First-principles data

1. titanium (I4/mmm): PBE mass per unit volume 4.635 g/cm^3, average nearest-neighbor distance 2.827 Å, unit-cell parameter a 3.411 Å, lattice parameter c 2.948 Å, mean bond length between the Ti site and its 14 nearest neighbours 3.011 Å; vs measured: Ti (phase not stated): density 4.51 g/cm³ (one of several solid forms)
2. Fe2P-type barium iodide: PBE+D3(BJ) mass per unit volume 5.285 g/cm^3, average nearest-neighbor distance 3.533 Å, unit-cell parameter a 9.116 Å, lattice parameter c 5.123 Å, shortest interatomic distance involving Ba 3.439 Å; vs measured: a = 9.147, c = 5.173 Å (anti-Fe2P type, powder, high-pressure form); BaI2 (Pnma): density 5.15 g/cm³ (printed as specific gravity)
3. LaRhGe<sub>3</sub> (I4mm): PBEsol mass per unit volume 7.875 g/cm^3, average nearest-neighbor distance 2.569 Å, unit-cell parameter a 4.396 Å, lattice parameter c 10.03 Å, mean bond length between the Rh site and its 5 nearest neighbours 2.423 Å; vs measured: a = 4.42, c = 10.046 Å (300 K, neutron powder diffraction)
4. Mo<sub>5</sub>Al<sub>3</sub> (I4/mcm): PBE mass per unit volume 7.544 g/cm^3, average nearest-neighbor distance 2.573 Å, unit-cell parameter a 9.950 Å, lattice parameter c 4.987 Å, mean bond length between the Al site and its 10 nearest neighbours 2.715 Å
5. Mn2Rh3Ni3 (P-4m2): PBE mass per unit volume 9.852 g/cm^3, average nearest-neighbor distance 2.578 Å, unit-cell parameter a 3.682 Å, lattice parameter c 7.393 Å, mean bond length between the Rh site and its 12 nearest neighbours 2.616 Å
6. Hf3GeO8 (P-4m2): PBEsol mass per unit volume 9.491 g/cm^3, average nearest-neighbor distance 2.012 Å, unit-cell parameter a 3.511 Å, lattice parameter c 10.45 Å, mean bond length between the Ge site and its 4 nearest neighbours 1.971 Å
7. Cd<sub>2</sub>Pb<sub>2</sub>S<sub>3</sub>Se (P3m1): PBEsol mass per unit volume 5.704 g/cm^3, average nearest-neighbor distance 2.647 Å, unit-cell parameter a 4.198 Å, lattice parameter c 15.54 Å, mean bond length between the Pb site and its 4 nearest neighbours 2.868 Å
8. MnNiH<sub>4</sub> (P4/mmm): PBEsol mass per unit volume 5.785 g/cm^3, average nearest-neighbor distance 1.754 Å, unit-cell parameter a 2.870 Å, lattice parameter c 4.102 Å, average first-shell bond length around the H site 1.750 Å
9. Sr2ZrTiO6 (Fm-3m): PBEsol mass per unit volume 5.288 g/cm^3, average nearest-neighbor distance 2.138 Å, unit-cell parameter a 8.018 Å, shortest interatomic distance involving Ti 1.950 Å
10. ZnIn (C2/m): PBEsol mass per unit volume 7.447 g/cm^3, average nearest-neighbor distance 2.843 Å, unit-cell parameter a 5.812 Å, b-axis lattice constant 3.299 Å, lattice parameter c 4.631 Å, lattice parameter β (conventional cell) 115.2 °
11. Ni<sub>2</sub>HgGe (Fm-3m): PBEsol mass per unit volume 11.73 g/cm^3, average nearest-neighbor distance 2.619 Å, unit-cell parameter a 6.047 Å, mean bond length between the Hg site and its 8 nearest neighbours 2.619 Å
12. Y<sub>3</sub>In<sub>2</sub>Ga<sub>3</sub> (P-6m2): LDA mass per unit volume 6.407 g/cm^3, average nearest-neighbor distance 3.035 Å, unit-cell parameter a 6.651 Å, lattice parameter c 4.774 Å, mean bond length between the Y site and its 12 nearest neighbours 3.177 Å
13. NbCu (Pm-3m): PBEsol mass per unit volume 8.822 g/cm^3, average nearest-neighbor distance 2.674 Å, unit-cell parameter a 3.088 Å, mean bond length between the Nb site and its 8 nearest neighbours 2.674 Å
14. As4O3S3 (C2): PBE+D3(BJ) mass per unit volume 3.663 g/cm^3, average nearest-neighbor distance 1.968 Å, unit-cell parameter a 9.910 Å, b-axis lattice constant 4.530 Å, lattice parameter c 10.21 Å, lattice parameter β (conventional cell) 118.6 °
15. Sr<sub>2</sub>HfSnO<sub>6</sub> (P4/mcc): PBEsol mass per unit volume 7.071 g/cm^3, average nearest-neighbor distance 2.166 Å, unit-cell parameter a 5.687 Å, lattice parameter c 8.255 Å
16. Pb<sub>5</sub>C<sub>4</sub>Ge (R3m): PBEsol mass per unit volume 9.270 g/cm^3, average nearest-neighbor distance 2.332 Å, unit-cell parameter a 3.823 Å, lattice parameter c 49.12 Å, average first-shell bond length around the Pb site 2.317 Å